Calculated properties

crystal, symmetry, system, method, remark, result, observed
tantalum(IV) selenide, -, nanosheet, optB88-vdW, -, enthalpy of formation -0.74 eV per atom, -
Zr4SSe6Te, P3m1, "+1% biaxial strain in the (0001) plane, other dimensions held", GFN1-xTB (tight binding), doubtful: it relaxed to a cell whose proportions differ from the given one's by over 8%, strain energy Es 1.667 meV atom⁻¹; average of the two in-plane principal stresses (tension taken as positive) 1.061 GPa, -
InAlO3, P63/mmc, -1% uniaxial strain along [0001], PBEsol0, -, calculated smallest direct gap 5.008 eV, -
MnPtGe, P63/mmc, spins alternating (0001) planes, PBE, -, net magnetic moment μ 0.00 μ_B/atom, "MnPtGe (P-62c): saturation moment per atom 1.1 μB (powder, 1.8 K, SQUID magnetometry)"
dipraseodymium trioxide, P-3m1, -, LDA, -, electronic DOS in a window of about ±0.2 eV centered on the Fermi energy 3.266 states/eV per atom; spin polarization near the Fermi level 100 %; highest spin magnetic moment among all atomic sites 1.899 μB, -
Nb4WSi, P4/mcc, -, PBEsol, -, enthalpy of formation -0.06 eV per atom, -
Si2GeSn, R3m, -1% uniaxial strain along [0001], PBEsol, -, electronic DOS in a window of about ±0.2 eV centered on the Fermi energy 0.056 states/eV per atom, -
Y3TaO7, C2221, -, PBEsol, -, lattice parameter along the a axis 7.465 Å; cell length b 10.44 Å; unit-cell edge length c 7.399 Å; ρ 6.448 g/cm³; ⟨dNN⟩ 2.088 Å; shortest bond length from Ta to its first coordination sphere 1.928 Å, "a = 7.424, b = 10.476, c = 7.452 Å (diffraction, on the paper's own axes)"
SbPbS2, P63/mmc, -, LDA, -, V/N 25.6 Å³/atom, -
AsCl3, P212121, -1% uniaxial strain along [001], r2SCAN+D3(BJ), -, lattice parameter along the a axis 4.166 Å; cell length b 9.418 Å; unit-cell edge length c 11.21 Å; ρ 2.738 g/cm³; ⟨dNN⟩ 2.191 Å; shortest bond length from Cl to its first coordination sphere 2.188 Å, "AsCl3 (P212121): a = 4.296 Å (221 K, X-ray diffraction, on the paper's own axes)"
Al3InP4, P-43m, +1% biaxial strain in the (001) plane, PBE+D3, -, min. optical phonon freq. at Γ (imag. as negative) 97.58 1/cm, -
InGaO3, P63/mmc, +0.8% biaxial strain in the (0001) plane, r2SCAN, -, hole effective mass (harmonic mean over directions) 1.571 m₀; strain energy Es 1.459 meV atom⁻¹; average of the two in-plane principal stresses (tension taken as positive) 2.491 GPa, -
MnCd, Pm-3m, -, r2SCAN, not the ground state, net magnetic moment μ 2.06 μ_B/atom, -
ordered Ge0.5Sn0.5O2, P21/m, -, PBEsol, -, enthalpy of formation -1.67 eV per atom, -
hafnium(IV) oxide, Pa-3, -, PET-OMat-S (machine-learned potential), -, V/N 11.6 Å³/atom, HfO2 (P21/c): volume 11.53 Å³/atom (diffraction)
SrMgOS, R3m, at 4 GPa, PBE, -, conduction-band effective mass 0.32 m₀, -
CdB2I8, P-3m1, -, HSE06@PBE, -, calculated smallest direct gap 1.314 eV, -
ordered InP0.375As0.625, Pm, +1% biaxial strain in the (001) plane, r2SCAN, -, longest As bond length in the first coordination shell 2.660 Å; lattice strain Δd/d0 of the (001) planes -0.572 %, -
CdZn3O4, Cm, -, MACE-MPA-0 (machine-learned potential), -, V/N 13.5 Å³/atom, -
Cu2ZnSnO4, P4mm, at 2 GPa, r2SCAN+D3(BJ), -, electronic DOS in a window of about ±0.2 eV centered on the Fermi energy 0.247 states/eV per atom, -
CdS, P63mc, started as P63mc, r2SCAN, -, V/N 25.5 Å³/atom, CdS (F-43m): volume 24.81 Å³/atom (diffraction)
ordered Cd0.5Zn0.5O, P3m1, -0.75% biaxial strain in the (10-10) plane, revPBE+D3, -, calculated smallest direct gap 0.184 eV, -
GeSi5C5Sn, P3, -, PET-OMat-S (machine-learned potential), -, modulus of rigidity (Hill average) 128.9 GPa; polycrystalline Young's modulus (Hill) 304.3 GPa; elastic stiffness constant C11 359.4 GPa; elastic stiffness constant C12 75.58 GPa; elastic stiffness constant C13 38.24 GPa; elastic stiffness constant C33 403.7 GPa, -
InAl2P3, P3m1, -, PBEsol, -, hole effective mass (harmonic mean over directions) 0.298 m₀; modulus of rigidity (Hill average) 40.34 GPa; polycrystalline Young's modulus (Hill) 103.4 GPa; elastic stiffness constant C11 140.3 GPa; elastic stiffness constant C12 51.93 GPa, -